First-principles data

Calculations on monoclinic BNTi$_{3}$ [P2$_{1}$/m] with r2SCAN yield a cell volume per atom of 11.7 A^3/atom.

Calculations on cubic La$_{3}$RhTe$_{3}$ [I4$_{1}$32] with r2SCAN+rVV10 yield a cell volume per atom of 34.8 A^3/atom.

Experiment gives BCs3S3 (P21/c) a volume of 33.02 Å³/atom (diffraction). With r2SCAN, we obtain for monoclinic BCs$_{3}$S$_{3}$ [P2$_{1}$/c] a cell volume per atom of 35.5 A^3/atom.

With r2SCAN+U, we obtain for MgV2Si4O10(OH)F [P1] a cell volume per atom of 11.7 A^3/atom.

Calculations on tetragonal InN$_{2}$Zr$_{2}$ [P4/nmm] with r2SCAN yield a cell volume per atom of 15.4 A^3/atom.

With r2SCAN+rVV10, we obtain for monoclinic Bi$_{5}$Hg$_{2}$In [Cm] a cell volume per atom of 30.1 A^3/atom.

Calculations on Ca7Pb2Ge7F48 [R3] with r2SCAN yield a cell volume per atom of 15.5 A^3/atom.

Calculations on triclinic CaLiMg$_{3}$N$_{4}$Y [P1] with r2SCAN+rVV10 yield a cell volume per atom of 12.5 A^3/atom.